First-principles data

Formula, Space group, System, lab value, Theory, Result
Sc5SeS4, No. 166, -, -, r²SCAN, "lowest principal value of ρe-ph at 300 K from the r2SCAN functional 42.94 μΩ cm; resistivity ratio of the least conductive to the most conductive direction at the r2SCAN level 1.54; phonon contribution to the resistivity at 77 K (Ziman formula, r2SCAN meta-GGA) 7.84 μΩ cm; temperature coefficient of the phonon-limited resistivity at 300 K in r2SCAN 0.361 % per K; Drude relaxation time at 300 K (r2SCAN) 4.1 fs; ħω_p (r²SCAN) 4.94 eV"
olivine-type MgAl2S4, -, -, -, r2SCAN+rVV10, ρ_calc 2.57 g cm⁻³; ΔE vs. competing phases -28 meV/atom; cohesive energy (E_coh) 4.50 eV atom⁻¹
Zr2CS MAX phase (10-10) surface, -, -, -, r²SCAN, work function Φ 3.37 eV
Li6Sr5, Cmmm, (131) surface, -, GGA-PBEsol, work function Φ 2.85 eV
Mg3Ga2S6 (10-10) surface, No. 146, -, -, r2SCAN+rVV10, surface energy σ 0.66 J m⁻²
Nb5InC2 (103) surface, No. 71, -, -, r²SCAN, work function Φ 4.60 eV
Hf3IrCu2, No. 164, -, -, r²SCAN, magnetic moment 0.00 Bohr magnetons per atom
scheelite-type AgTcO4, No. 88, -, "volume 13.84 Å³/atom (100 K, diffraction)", r²SCAN, volume 13.5 Å³/atom
NbV2S, No. 63, -, -, r²SCAN, formation enthalpy -0.63 eV atom⁻¹
Ba3La4O9, R3, -, -, HSE, volume 19.6 Å³/atom
ScAsS, No. 62, temperature: 300, -, HSE, "relative contribution of four-phonon processes to the scattering of heat-carrying modes at 300 K, from the Boltzmann transport equation with HSE06 9.6 %; mean free path above which phonons carry half of the heat at 300 K (Boltzmann transport, HSE06) 16.3 nm"
Y2Hf3N4 (10-12) surface, No. 164, -, -, r²SCAN, surface energy σ 1.82 J m⁻²
Mo4N3, No. 139, -, -, r²SCAN, volume 11.1 Å³/atom
Sr2IrO4, No. 142, -, -, r²SCAN, modulus of elasticity in shear 51 GPa; Young's modulus (Y) 137 GPa
geikielite (MgTiO3), R-3, -, thermal conductivity 7.53 W/(m K) (commercial dielectric ceramic grade), r²SCAN, "lattice contribution to the thermal conductivity along a at 300 K (Boltzmann transport, r2SCAN functional) 12.29 W/(m K); phonon thermal conductivity along b at 300 K from r²SCAN Boltzmann transport calculations 12.29 W/(m K); lattice thermal conductivity κL in the c direction at 300 K from the phonon BTE with the r2SCAN functional 11.47 W/(m K); Λ50 at 300 K (phonon BTE, r2SCAN) 45.6 nm; lattice contribution to the thermal conductivity at 300 K (directional average, single isotope per element, r2SCAN + BTE) 12.15 W/(m K); r2SCAN BTE 4ph share of heat-carrying phonon scattering at T = 300 K 4.5 %"
cubic K2TeCl6, -, -, -, r2SCAN+rVV10, bulk modulus K 19 GPa
CuMg2GaS4, No. 121, -, -, r²SCAN, bulk modulus K 70 GPa
Na2Zn2Si2O7, Ama2, -, -, "r2SCAN with the gap of HSE06, with independent particles", largest principal refractive index at 1550 nm 1.63
orthorhombic MgSiN2, No. 33, -, "thermal conductivity 23 W/(m K) (ceramic, 300 K)", Boltzmann equation in r2SCAN, "off-diagonal fraction κOD/κL at 300 K (BTE, r2SCAN) 0.53 %; lattice thermal conductivity anisotropy ratio κ_max/κ_min at 300 K (BTE, r2SCAN) 1.13; lattice contribution to the thermal conductivity along the least conducting axis at 300 K, calculated by solving the BTE with the r²SCAN functional 53.65 W/(m K); average frequency-normalised phonon broadening at 300 K at the r2SCAN level 0.4 %; average κL at 300 K (BTE, r2SCAN) 58.30 W/(m K)"
Na2Sb4O7, No. 15, -, -, r2SCANh, clamped-ion dielectric permittivity ε(∞) 3.60; frequency of the softest optical mode at the Brillouin-zone center 40 cm⁻¹; frequency of the highest optical mode at the Γ point (LO–TO splitting included) 748 cm⁻¹
Pr3SbO3, No. 12, -, -, r2SCAN+rVV10, volume 21.4 Å³/atom
RuMo2Se4, P-1, -, "RuMo2Se4 (Chevrel phase, R-3): band gap 1.3 eV", G0W0 from r2SCAN, electron energy at the onset of rapid impact ionization from G0W0 3.2 eV; calculated G0W0 band gap used for the impact ionization rates 0.98 eV; onset of fast hole impact ionization (II) in one-shot GW 3.3 eV; G_0W_0 lifetime τe at E − E_CBM = 15 eV 0.56 fs
Mg2GeSiN4, No. 7, -, -, "r2SCAN+rVV10 with independent particles and HSE06's gap, at 589 nm", double refraction at 589 nm (if that is longer than the direct-gap wavelength) 0.022; real part of the refractive index at 589 nm (provided the direct gap exceeds the photon energy) 2.07
AuScO2, No. 166, -, -, r²SCAN, magnetic moment 0.00 Bohr magnetons per atom